DFT results

## molybdenum niobium sulfide (Mo<sub>3</sub>NbS<sub>8</sub>) (space group Pmm2)
GFN1-xTB (tight binding) results
mean atomic volume: 17.3 Å^3/atom

## Ag-Al compound AgAl<sub>3</sub> (space group P4/mmm), -1% biaxial strain in the (001) plane
EAM (force field) results
energy relative to the unstrained structure: 1.094 meV/atom
avg. in-plane stress (+ = tension): -1.070 GPa

## Hf<sub>2</sub>ZrSiS<sub>8</sub> (space group Cm)
PBE results
direction-averaged hole mass m<sub>h</sub> (harmonic mean): 1.427 m_e

## elemental silicon-XII
LDA results
mean atomic volume: 17.4 Å^3/atom
experiment: Si (Fd-3m): volume 20.02 Å³/atom (298 K, diffraction)